Simulation summary

Formula  Symmetry  Case  experiment  Theory  Remark  Volume [Å³/atom]
HfSnO4  Cmmm, No. 65  biaxially strained by +1% in the (001) plane  -  DFT-PBEsol  -  12
PbSiGe2  P-4m2, No. 115  +0.5% uniaxial strain parallel to [110]  -  AM05  -  26
Ba2ZrTiO6  Fm-3m, No. 225  biaxially strained by +3% in the (001) plane  -  rigid-ion Morse (force field)  -  14
ScCu2InS4  I-4  +0.75% biaxial strain in the (100) plane  -  MACE-MPA-0 (machine-learned potential)  -  22
MgCd2ZnTe4  I-4, No. 82  biaxially strained by +1% in the (001) plane  -  PET-OMat-S (machine-learned potential)  -  34
Cu2AuAg  Pmm2, No. 25  biaxially strained by +0.5% in the (001) plane  -  PET-MAD-S 1.6 (machine-learned potential)  -  15
ordered Cd0.5Zn0.5Te  R3m, No. 160  biaxially strained by -2.25% in the (0001) plane  -  AM05  -  30
Ti3CoPd2Ge3  Amm2, No. 38  -  -  DFT-PBE  -  15
ordered Ge0.25Si0.75O2  C2, No. 5  -1% uniaxial strain parallel to [010]  -  optB88-vdW  -  14
ZrSi3C2Ge2  R3m, No. 160  -  -  PET-OMAD-S (machine-learned potential)  -  15
LaLuAl2O6  P-3m1, No. 164  biaxially strained by +1.5% in the (11-20) plane  -  DFT-PBE  -  13
aluminium  Fm-3m, No. 225  -  volume 16.41 Å³/atom (diffraction)  DFT-PBE  -  16
Sr2HfSnO6  P4/mmm  at 6 GPa  -  DFT-PBEsol  -  13
ordered VSe0.5S0.5  P-6m2, No. 187  -  -  MACE-MPA-0 (machine-learned potential)  not the ground state; doubtful: it relaxed to a cell whose proportions differ from the given one's by over 8%  15
Li5BiO  F-43m, No. 216  under 8 GPa pressure  -  DFT-PBEsol  -  14
rutile FeF2  P42/mnm  -  volume 12.16 Å³/atom (diffraction)  SevenNet-l3i5 (machine-learned potential)  -  13
GaAl2BSb4  Pmm2  -  -  DFT-PBEsol  -  26
ThAu2Ge2  P4/nmm, No. 129  -  -  r2SCAN+SOC  -  20
Mg2ZnO3  C2/m, No. 12  C2/m chemical order, 50% hetero-pairs  -  DFT-PBEsol  -  9
Cs2Bi2Cr2O7  C2/m, No. 12  -  -  PBE+U  -  23
LiMnAs  P4/nmm  -  -  DFT-PBEsol  -  14
TiVGa5  Pmc21  +2% biaxial strain in the (010) plane  -  PET-OMAD-S (machine-learned potential)  -  16
CuPt-ordered GaP0.5As0.5  -  -  -  AM05  -  22
Ga4PAs2Sb  Cm, No. 8  -  -  PET-OMAD-S (machine-learned potential)  -  23
AgCuCoAl  F-43m, No. 216  under 10 GPa pressure  -  DFT-PBEsol  -  12
DyPtBi  F-43m, No. 216  biaxially strained by -0.5% in the (001) plane  -  PET-OMat-S (machine-learned potential)  -  25
Ba2HgZnO4  P4/mmm, No. 123  -  -  DFT-PBE  -  19
zinc germanium dinitride  P3m1, No. 156  -  ZnGeN2 (Pna21): volume 11.40 Å³/atom (diffraction)  PET-OMAD-S (machine-learned potential)  -  11
CoCuAl5  Cm, No. 8  biaxially strained by +1% in the (010) plane  -  DFT-PBE  -  14
HfCSi2Te8  P3m1, No. 156  -  -  PBE+D3(BJ)  -  54
NbBSi2  R3m  +1.5% biaxial strain in the (0001) plane  -  PET-OMAD-S (machine-learned potential)  -  14
Ge5Si3  Cm  -3% uniaxial strain along [010]  -  AM05  -  22